Simulation summary

rVV10 predicts that Zr3SSe5 (No. 156) (at 1 GPa) has a volume per atom of 24.9 Å^3/atom.
r2SCAN predicts that Cd2HgSSe2 (P3m1) has a volume per atom of 27.9 Å^3/atom.
r2SCAN gives Ca2Pd3Si (R-3m) (-1% biaxial strain in the (11-20) plane) a volume per atom of 17.9 Å^3/atom.
optB88-vdW gives HfSnSe4 (No. 164) (m/n superlattice, m = 1, n = 1) a volume per atom of 26.4 Å^3/atom.
r2SCAN predicts that Zr3Co4Ge4 (Immm) has a volume per atom of 14.8 Å^3/atom.
LDA predicts that KHg2AlS4 (No. 23) (at 1.5 GPa) has a volume per atom of 22.7 Å^3/atom.
r2SCAN predicts that Mn3ZnC (No. 221) ((110) in-plane biaxial strain of +1.2%) has a volume per atom of 12.7 Å^3/atom.
HSE06+D3 predicts that NOIF4 (No. 108) (at 3 GPa) has a volume per atom of 14.6 Å^3/atom.
optB86b-vdW gives CdNbPt2 (P4/mmm) a volume per atom of 16.7 Å^3/atom.
Experimentally, unstrained SnO2 (P42/mnm) has a volume of 11.91 Å³/atom (diffraction). HISS predicts that rutile SnO2 (P42/mnm) (-0.75% biaxial strain in the (100) plane) has a volume per atom of 11.7 Å^3/atom.
PBEsol gives GaGe2Sb (No. 122) (at 4.5 GPa) a volume per atom of 24.2 Å^3/atom.
MS-B86bl gives Pd7Zn (No. 139) a volume per atom of 14.6 Å^3/atom.
LC-ωPBE predicts that Pb6CdSe7 (No. 139) has a volume per atom of 28.3 Å^3/atom.
MS-PBEl predicts that HfGaAl2 (No. 69) has a volume per atom of 17.1 Å^3/atom.
LDA predicts that MoCo3Si4 (No. 146) has a volume per atom of 11.5 Å^3/atom.
r2SCAN gives InGaPBi (Cc) a volume per atom of 28.2 Å^3/atom.
MACE-MPA-0 (machine-learned potential) gives Zn2GeTe4 (No. 121) a volume per atom of 31.9 Å^3/atom.
r2SCAN+SOC predicts that Cu2In (No. 129) has a volume per atom of 15.5 Å^3/atom.
optB88-vdW predicts that bismuth pyrostannate (No. 12) (at 12 GPa) has a volume per atom of 13.1 Å^3/atom.
PET-OMat-S+D3(BJ) (machine-learned potential) gives SbS (P-3m1) a volume per atom of 25.0 Å^3/atom.
rev-vdW-DF2 gives HgPb2Br4 (No. 12) a volume per atom of 39.0 Å^3/atom.
vdW-DF3-opt2 predicts that Mo3C2 (No. 167) has a volume per atom of 11.7 Å^3/atom.
HSEsol+SOC gives W3Ru (No. 223) a volume per atom of 15.1 Å^3/atom.
HSE06 gives Pb4GeSe3Te2 (No. 160) a volume per atom of 29.8 Å^3/atom.